According to PET-OMat-S (machine-learned potential), MnFeCo3Ni3 (P4mm) has a C44 of 123.7 GPa. According to PET-OMat-S+D3(BJ) (machine-learned potential), BiVC2 (R3m) (remark: doubtful: the cell is unstable against strain in DFT) has a C44 of 38.97 GPa and a Hill-averaged Poisson ratio of 0.298. According to DFT-LDA, delta-NbN (remark: doubtful: the cell's symmetry or starting geometry may have kept it from a lower structure) has a C44 of 86.01 GPa. Experimentally, it has a C44 of 117 GPa (295 K, neutron scattering). At the Stillinger-Weber (force field) level, Cd6SSe5 (P3m1) shows a C44 of 30.30 GPa, a Hill-averaged Poisson ratio of 0.251, an aggregate compressional wave velocity V_P of 4.190 km s⁻¹, a v_t (polycrystal) of 2.417 km s⁻¹ and a Debye temperature derived from elastic moduli of 265.6 K. According to MACE-MPA-0 (machine-learned potential), PdCdO2 (P4/mmm, No. 123) has a C44 of 12.46 GPa and a Hill-averaged Poisson ratio of 0.385. According to PET-OMat-S (machine-learned potential), rutile TiO2 has a C44 of 116.6 GPa and a Hill-averaged Poisson ratio of 0.275. As measured, it has a C44 of 124 GPa and a Poisson's ratio of 0.29 (rutile, isotropic polycrystalline average). According to PET-OMAD-S (machine-learned potential), GaZnPtBa (R3m, No. 160) has a C44 of 10.57 GPa, a Hill-averaged Poisson ratio of 0.337, an aggregate compressional wave velocity V_P of 3.189 km s⁻¹, a v_t (polycrystal) of 1.582 km s⁻¹ and a Debye temperature derived from elastic moduli of 183.7 K. At the GFN1-xTB (tight binding) level, Sn5Ge2Si3 (R3m, No. 160) shows a C44 of 18.24 GPa. At the PET-MAD-S 1.6 (machine-learned potential) level, ZrHf2C2N (P3m1, No. 156) shows a C44 of 179.3 GPa, a Hill-averaged Poisson ratio of 0.209, an aggregate compressional wave velocity V_P of 6.413 km s⁻¹, a v_t (polycrystal) of 3.889 km s⁻¹ and a Debye temperature derived from elastic moduli of 552.7 K. At the PBE+D3(BJ) level, Mg2AsCl (R3m) shows a C44 of 11.55 GPa, a Hill-averaged Poisson ratio of 0.357, an aggregate compressional wave velocity V_P of 3.909 km s⁻¹, a v_t (polycrystal) of 1.841 km s⁻¹ and a Debye temperature derived from elastic moduli of 208.1 K. At the DFT (PBEsol) level, PbSiGe2 (P-4m2, No. 115) (keeping the SnSiGe2 lattice) shows a C44 of 32.44 GPa. At the SevenNet-0 (machine-learned potential) level, Zn2ScAl3O8 (R-3m) shows a C44 of 68.95 GPa, a Hill-averaged Poisson ratio of 0.296, an aggregate compressional wave velocity V_P of 7.981 km s⁻¹, a v_t (polycrystal) of 4.296 km s⁻¹ and a Debye temperature derived from elastic moduli of 655.5 K. At the PET-MAD-S 1.6 (machine-learned potential) level, SnC3Si (R3m) shows a C44 of 97.87 GPa. According to MACE-MPA-0 (machine-learned potential), Al3In2As3Sb2 (R3m, No. 160) has a C44 of 17.80 GPa. At the MACE-MPA-0+D3(BJ) (machine-learned potential) level, In4Se3S (P3m1, No. 156) shows a C44 of 9.81 GPa. At the PET-OMat-S (machine-learned potential) level, Ti2HfCN2 (P-3m1, No. 164) shows a C44 of 172.2 GPa, a Hill-averaged Poisson ratio of 0.227, an aggregate compressional wave velocity V_P of 7.541 km s⁻¹, a v_t (polycrystal) of 4.481 km s⁻¹ and a Debye temperature derived from elastic moduli of 672.5 K. According to DFT (PBEsol), PbGeSi4N8 (F-43m, No. 216) has a C44 of 227.7 GPa, a Hill-averaged Poisson ratio of 0.235, an aggregate compressional wave velocity V_P of 8.582 km s⁻¹, a v_t (polycrystal) of 5.052 km s⁻¹ and a Debye temperature derived from elastic moduli of 784.9 K. According to DFT-LDA, Pt3Ta (Pm-3m, No. 221) has a C44 of 84.57 GPa, a Hill-averaged Poisson ratio of 0.372, an aggregate compressional wave velocity V_P of 4.473 km s⁻¹, a v_t (polycrystal) of 2.017 km s⁻¹ and a Debye temperature derived from elastic moduli of 273.7 K. According to PET-OMAD-S (machine-learned potential), Ga4In3N7 (R3m, No. 160) has a C44 of 57.51 GPa. According to PW91, Au has a C44 of 38.89 GPa. In experiments on it, the C44 is 42 GPa (cubic, single crystal, 296.5 K). At the PET-OMAD-S (machine-learned potential) level, Mg4PBr5 (P-62m) shows a C44 of 15.86 GPa, a Hill-averaged Poisson ratio of 0.349, an aggregate compressional wave velocity V_P of 3.695 km s⁻¹, a v_t (polycrystal) of 1.777 km s⁻¹ and a Debye temperature derived from elastic moduli of 196.1 K. According to DFT (PBE), bcc Sr has a C44 of 14.19 GPa and a Hill-averaged Poisson ratio of 0.272. When Sr (Fm-3m) is measured, the Poisson's ratio is 0.284. At the MACE-MPA-0 (machine-learned potential) level, WHfTe8 (P422, No. 89) shows a C44 of 19.56 GPa. According to DFT (PBEsol), wurtzite InAs (remark: doubtful) has a C44 of 20.49 GPa, a Hill-averaged Poisson ratio of 0.309, a Vickers hardness H_V from an empirical formula of 3.656 GPa, an aggregate compressional wave velocity V_P of 4.002 km s⁻¹, a v_t (polycrystal) of 2.103 km s⁻¹ and a Debye temperature derived from elastic moduli of 228.5 K. In the lab, InAs (F-43m) shows a Poisson's ratio of 0.3, a microindentation hardness of 380 kgf/mm², a longitudinal speed of sound of 4.28 km/s and a transverse speed of sound of 2.35 km/s. In the lab, InAs (zinc blende, F-43m) shows a Debye temperature of 247 K.